{"formula": "GaAl₂N₃", "sg": "Cm, #8", "xc": "r2SCAN", "static permittivity": 9}
{"formula": "monoclinic Li2ZrO3", "sg": "C2/c", "measured": "static permittivity = 14.1 (powder, microwave dielectric measurement)", "xc": "PBE0", "static permittivity": 36}
{"formula": "Sr₃Ga₄O₉", "sg": "Cmm2, #35", "xc": "r2SCAN0", "static permittivity": 9}
{"formula": "Ca₂Ti₃O₈", "sg": "C2/m, #12", "xc": "r2SCAN", "static permittivity": 45}
{"formula": "GeSiO4", "sg": "I-4", "xc": "r2SCAN", "static permittivity": 4}
{"formula": "Ho₂Sn₂O₇ pyrochlore", "xc": "r2SCANh", "static permittivity": 18}
{"formula": "In₂TeO₆", "sg": "P321, #150", "xc": "r2SCANh", "static permittivity": 11}
{"formula": "In4AsP3", "sg": "Amm2", "xc": "r2SCANh", "static permittivity": 12}
{"formula": "MgZrO₃", "sg": "R3c, #161", "xc": "r2SCAN", "static permittivity": 18}
{"formula": "Ba₃Hf₂O₇", "sg": "I4/mmm, #139", "xc": "B3LYP", "static permittivity": 33}
{"formula": "Ag2CdSnSeS3", "sg": "Cm", "xc": "r2SCAN+rVV10", "static permittivity": 10}
{"formula": "CdF₂", "sg": "P4₂/mnm, #136", "measured": "CdF2 (Fm-3m): static permittivity = 8.33 (300 K, at 0.1-10 MHz)", "xc": "r2SCAN0", "static permittivity": 7}
{"formula": "GaTiF₆", "sg": "P-1, #2", "xc": "r2SCAN+U, with HSE06's ε∞", "static permittivity": 6}
{"formula": "thortveitite-type Sc2Ge2O7", "sg": "C2/m", "xc": "r2SCAN0", "static permittivity": 13}
{"formula": "2H delafossite CuAlO₂", "measured": "CuAlO2 (R-3m): static permittivity = 9.3 (single crystal, in the basal plane, infrared reflectance and fringe fit)", "xc": "r2SCANh", "static permittivity": 9}
{"formula": "BiZn₂VO₆", "sg": "P-1, #2", "xc": "r2SCAN", "static permittivity": 15}